Simulation summary

| Compound | Space group | Case | Method | Remark | Theoretical band gap [eV] | experiment |
|---|---|---|---|---|---|---|
| ordered Ga0.5Al0.5N(11-20) | P3m1, #156 | 6.3 Å slab | PBE+D3(BJ) | - | 2.33 | - |
| CsPbCl2F | Cmmm | - | PBE | - | 2.42 | - |
| monoclinic ZrO2(010) | P21/c, #14 | 7.8 Å slab | HSE06@PBE | - | 3.56 | bulk ZrO2 (P21/c): band gap = 5.5 eV |
| TiSnSiO6 | P1, #1 | - | HSE06 | - | 5.21 | - |
| ordered Hf0.5Zr0.5O2(010) | Pc, #7 | 15.1 Å slab | HSE06@PBE | - | 5.31 | - |
| In3As2Sb | P3m1, #156 | - | HSE03 | - | 0.00 | - |
| Na4H3F(110) | P4/mmm, #123 | 4.7 Å slab | HSE06@PBE | - | 4.10 | - |
| Sr3Li | Fm-3m, #225 | - | r2SCAN | - | 0.00 | - |
| AlN | - | two-dimensional (2D) nanosheet | RPBE | - | 3.65 | - |
| Hf2Al3NbC6 | C2 | - | PBEsol | - | 0.00 | - |
| Hf2ZrSe6 | P-31m, #162 | two-dimensional (2D) nanosheet, 1L nanosheet | LDA | - | 0.41 | - |
| PdIrCo3 | P2/m, #10 | - | PBEsol | - | 0.00 | - |
| ordered InTe0.5S0.5 | - | two-dimensional (2D) nanosheet | PBE | - | 1.39 | - |
| MoSi2-type FeAl2 | I4/mmm | (100) surface, 5.9 Å film | LDA | doubtful | 0.00 | - |
| TiCrTa2O8 | Imm2 | - | BLYP | - | 0.00 | - |
| CdBiO2Br | P21/m, #11 | - | r²SCAN+D4 | - | 3.07 | CdBiO2Br (alloy, I4/mmm): band gap = 2.76 eV (nanostructure, diffuse reflectance) |
| Mn3Fe3SbP2 | P-6, #174 | - | revTPSS | - | 0.00 | - |
| PtSSe | P21/m, #11 | two-dimensional (2D) nanosheet, 1L nanosheet | PBE+D3(BJ) | - | 1.46 | - |
| B2 CoFe(110) | - | 5.9 Å slab | LDA | - | 0.00 | bulk CoFe (phase not stated): band gap = 0 eV (metallic, no gap) |
| GeSi5 | Imm2 | (010) surface, 11.6 Å film, hydrogen-capped | WC | - | 0.87 | - |
| Cu4Mn2SiGeS8 | Pm, #6 | - | r2SCAN | - | 0.93 | - |
| NiAuAg6In4 | Cm, #8 | - | PBEsol | - | 0.00 | - |
| SiGeN2O | P21 | (100) surface, 19.1 Å film | HSE06@PBE | - | 4.75 | - |
| ScInSe3 | P3m1 | - | LDA | - | 0.83 | - |